DFT results

Q: What does DFT (PBE) give for ScPb₂SbO₆ in No. 44 (biaxial ε∥ = -0.8%, (100) plane)?
A: The calculated band-gap energy is 2.79 eV.

Q: What does LAK give for KCaWNbO₆ in No. 216 (at 7.5 gigapascals)?
A: The calculated band-gap energy is 0.00 eV.

Task: estimate the GW (G₀W₀@LDA) result for rock-salt RbCl in Fm-3m.
Answer: calculated band-gap energy 7.71 eV
In experiments on RbCl (Fm-3m), the band gap is 8.2 eV (NaCl type).

Q: What does PBE0@PBE give for double perovskite Ba₂MgWO₆?
A: The calculated band-gap energy is 5.28 eV.

Q: What does PBE0@PBE give for Ba₃ZrSn₂O₉ in No. 123 (biaxial ε∥ = -1.2%, (001) plane)?
A: The calculated band-gap energy is 3.64 eV.

Task: estimate the DFT-LDA result for TaNbO₅ in No. 10.
Answer: calculated band-gap energy 2.68 eV

Task: estimate the DFT-LDA result for Ba6PbSnO2 in P4/mmm.
Answer: calculated band-gap energy 0.00 eV

Q: What does HSE06@PBE give for In₃Al₂GaN₆ in No. 157?
A: The calculated band-gap energy is 1.86 eV.

Task: estimate the DFT-LDA result for ScLuAl₂O₆ in No. 164 (at 5 gigapascals).
Answer: calculated band-gap energy 4.00 eV

Q: What does GFN1-xTB (tight binding) give for wurtzite CuCl in No. 186 (biaxial ε∥ = +1%, (0001) plane)?
A: The calculated band-gap energy is 1.79 eV.
In experiments on unstrained CuCl (F-43m), the band gap is 3.4 eV.

Q: What does PBE0@PBE give for Al4AsP3 in P-43m?
A: The calculated band-gap energy is 2.61 eV.

Q: What does DFT-LDA give for ZrP₂S₆ in No. 43?
A: The calculated band-gap energy is 1.96 eV.

Task: estimate the WC result for Y2TaNbO8 in C2.
Answer: calculated band-gap energy 3.61 eV

Q: What does GW (G₀W₀@PBE) give for LuAgZnP2 in P3m1 (remark: doubtful)?
A: The calculated band-gap energy is 0.71 eV.

Q: What does hybrid DFT (HSE06) give for Si₃Ge₃N₈ in No. 146 (+4.5% strain along the [0001] axis, no transverse cell relaxation)?
A: The calculated band-gap energy is 3.77 eV.

Q: What does DFT (r2SCAN) give for MnCoPd₃Pt₃ in No. 115 (constrained to the MnCoPd₃Ni₃ lattice)?
A: The calculated band-gap energy is 0.00 eV.